Simulation summary

PBE+D3 run on aluminium nitride finished: elastic constant C33 = 357 GPa, elastic constant C44 = 113 GPa, elastic constant C66 = 123 GPa; vs lab value: C33 = 389 GPa (wurtzite, 298 K), C44 = 118 GPa (hexagonal, single crystal, 298 K), C66 = 135 GPa (wurtzite, 300 K, obtained as (C11-C12)/2)
PBE0 run on dodecacalcium hepta-aluminate (No. 82) (remark: the highest of several in any direction) finished: LO phonon at Γ = 935 cm⁻¹
r2SCAN0 run on lorándite AsS2Tl finished: computed least direct gap = 3.35 eV; vs lab value: band gap = 2.25 eV (lorandite, single crystal, polarized optical spectroscopy)
HSE06 run on CsCuZrS3 (Cmcm) finished: formation energy = -1.45 eV per atom
HSEsol run on lanthanum copper oxysulfide (No. 129) finished: computed least direct gap = 2.84 eV; vs lab value: band gap = 3.1 eV
SCAN run on pyrophanite (manganese metatitanate) (No. 148) finished: computed band gap = 1.88 eV
r2SCAN+D3 run on Ga2GeS6Sn (No. 43) finished: formation energy = -0.59 eV per atom
PBE+D3 run on B2 HfCo (Pm-3m) finished: formation energy = -0.39 eV per atom; vs lab value: formation enthalpy = -95 kJ/mol (experimental value quoted from Guo and Kleppa)
B3LYP run on iron(III) selenite (No. 176) finished: computed least direct gap = 3.68 eV
GGA-PBE run on AgIO3 (Pca21) finished: formation energy = -0.27 eV per atom; vs lab value: formation enthalpy = -42.02 kcal/mol (298 K)
HSEsol run on KBaB5O9 (P21/c) finished: computed least direct gap = 6.78 eV
r2SCANh run on delafossite CuInO2 (R-3m) finished: lattice constant a = 3.297 Å, lattice constant c = 17.292 Å; vs lab value: a = 3.29, c = 17.39 Å (3-layer polytype, powder)